Calculated properties

Compound	Space group	Method	θD [K]	experiment
zinc-blende BP	F-43m	r2SCAN0	1124	Debye temperature 980 K (sphalerite, approximate, low-temperature form)
cubic Y2O3	Ia-3	PBE0	497	Debye temperature 465 K (cubic, single crystal)
A15 niobium-germanium	-	B3LYP	232	Debye temperature 302 K (calorimetric, low-temperature specific heat)
cubic EuO (europium monoxide)	Fm-3m, No. 225	HSEsol	359	Debye temperature 353 K
rock salt lead telluride	Fm-3m, No. 225	PBE0	185	Debye temperature 125 K (cubic, single crystal)
half-Heusler titanium cobalt antimonide	-	B3LYP	413	Debye temperature 417 K (half-Heusler, from elastic constants, sound velocity measurement)
cubic Nb3Au	Pm-3n, No. 223	B3LYP	292	Debye temperature 280 K (A15, calorimetric)
spinel iron chromium sulfide	Fd-3m, No. 227	r2SCAN0	423	Debye temperature 250 K (cubic spinel, Moessbauer Debye temperature, Moessbauer spectroscopy)
beta-lead fluoride	-	B3LYP	229	Debye temperature 218 K (β)
rock-salt NaF	Fm-3m	r2SCAN0	514	Debye temperature 492 K (from elastic constants at 4.2 K)
chalcopyrite ZnGeAs2	I-42d	r2SCAN0	349	Debye temperature 263 K (from elastic constants)
alpha-divanadium carbide	-	r2SCAN0	771	VC0.5 (alloy, orthorhombic, Pbcn): Debye temperature 490 K (calorimetric)